DFT (PBEsol) gives TiAu2Cu (space group P4/mmm) a net magnetic moment μ of 0.1 Bohr magnetons per atom.
r2SCAN meta-GGA predicts that CaTiZnGa (space group F-43m) has a net magnetic moment μ of 0.3 Bohr magnetons per atom.
optB88-vdW predicts that ThCr2Si2-type LaCo2P2 (P = 6 GPa) has a net magnetic moment μ of 0.2 Bohr magnetons per atom. Experiment gives LaCo2P2 (I4/mmm) at ambient pressure a saturation moment per atom of 0.16 μB.
optB86b-vdW+SOC gives Fe2B (space group C2/m) a net magnetic moment μ of 1.3 Bohr magnetons per atom. As measured, Fe2B (I4/mcm) has a saturation moment per atom of 1.27 μB (0 K, absolute saturation).
HISS gives Y3Co2Pd (space group P4/mmm) a net magnetic moment μ of 0.2 Bohr magnetons per atom.
DFT (PBEsol) gives V2RhSi2 (space group P4/mbm) (at the lattice parameters of Ti2RhSi2) a net magnetic moment μ of 0.3 Bohr magnetons per atom.
HSE06 hybrid DFT gives Mn6Zn2CN (space group Fm-3m) a net magnetic moment μ of 2.3 Bohr magnetons per atom.
DFT-LDA predicts that Cd2Mn2SeTe3 (space group P3m1) (remark: not the ground state) has a net magnetic moment μ of 1.2 Bohr magnetons per atom.
PBEsol+SOC predicts that Fe3Ge (space group Fm-3m) (-2.4% [111] uniaxial strain) has a net magnetic moment μ of 1.4 Bohr magnetons per atom. In the lab, unstrained Fe3Ge (Fm-3m) shows a saturation moment per atom of 1.323 μB (saturation magnetisation).
DFT-LDA gives SrCe3Hg4 (space group Im-3m) a net magnetic moment μ of 0.4 Bohr magnetons per atom.
rVV10 gives HfVI6 (space group C2/m) ((0001) in-plane biaxial strain of +1.5%) a net magnetic moment μ of 0.0 Bohr magnetons per atom.
N12-SX gives Cr2InGaO6 (space group Pm) a net magnetic moment μ of 0.6 Bohr magnetons per atom.
r2SCAN+rVV10 gives MoTe3S8 (space group R-3m) a net magnetic moment μ of 0.2 Bohr magnetons per atom.
r2SCAN meta-GGA gives Mn2OsSi (space group Pmmm) ((100) in-plane biaxial strain of -1.2%) (remark: doubtful) a net magnetic moment μ of 0.5 Bohr magnetons per atom.
r2SCAN+SOC gives MnAu5 (space group Cmmm) a net magnetic moment μ of 0.8 Bohr magnetons per atom.
r2SCAN meta-GGA gives Ba2LaRuO6 (space group R-3) (remark: not the ground state) a net magnetic moment μ of 0.3 Bohr magnetons per atom.
PBEsol+SOC predicts that MoTeS4 (space group P2/m) ((100) in-plane biaxial strain of +3%) has a net magnetic moment μ of 0.3 Bohr magnetons per atom.
LAK predicts that Heusler MnPd2In ((001) biaxial strain, ε∥ = +1.5%, ε⊥ = 0) has a net magnetic moment μ of 1.1 Bohr magnetons per atom.
r2SCAN+SOC gives Co3Ge (space group Pm-3m) a net magnetic moment μ of 1.2 Bohr magnetons per atom.
HISS gives SrCuO6I (space group P312) (+0.75% [1-100] uniaxial strain) a net magnetic moment μ of 0.2 Bohr magnetons per atom.
vdW-DF-cx gives SrCr2C2 (space group I4/mmm) ((001) in-plane biaxial strain of +1%) a net magnetic moment μ of 0.0 Bohr magnetons per atom.
PBEsol+U predicts that Sr2Cr2OSe2F2 (space group I4/mmm) (at 12 GPa) has a net magnetic moment μ of 0.9 Bohr magnetons per atom.
optB88-vdW gives alpha-Sr2VO4 (space group I4/mmm) ((001) in-plane biaxial strain of +2%) a net magnetic moment μ of 0.1 Bohr magnetons per atom.
r2SCAN meta-GGA gives FeB-type MnB (space group Pnma) a net magnetic moment μ of 1.0 Bohr magnetons per atom. In experiments on it, the saturation moment per atom is 0.96 μB (0 K).
HISS predicts that Mg4Mn4Si3Ge (space group I4mm) (+1% [110] uniaxial strain) (remark: not the ground state) has a net magnetic moment μ of 1.4 Bohr magnetons per atom.
r2SCAN meta-GGA predicts that CoCu3 (space group R-3m) has a net magnetic moment μ of 0.5 Bohr magnetons per atom.
MS1 gives CrZrCN (space group R3m) (remark: not the ground state) a net magnetic moment μ of 0.7 Bohr magnetons per atom.
r2SCAN meta-GGA gives Mn2OSe (space group I-42d) (remark: not the ground state) a net magnetic moment μ of 2.5 Bohr magnetons per atom.
DFT-LDA gives LaCo2Sb2 (space group Fmmm) a net magnetic moment μ of 0.3 Bohr magnetons per atom.
r2SCAN+rVV10 predicts that PtNi (space group R-3m) has a net magnetic moment μ of 0.6 Bohr magnetons per atom. Measurements on PtNi (disordered, Fm-3m) find a saturation moment per atom of 0.25 μB (disordered, vibrating sample magnetometer).
M08-HX gives Cs2KMoBrF5 (space group I4mm) a net magnetic moment μ of 0.3 Bohr magnetons per atom.
SCAN+rVV10 gives wolframite-type NiMoO4 (space group P2/c) ((010) in-plane biaxial strain of +2%) (remark: not the ground state) a net magnetic moment μ of 0.3 Bohr magnetons per atom.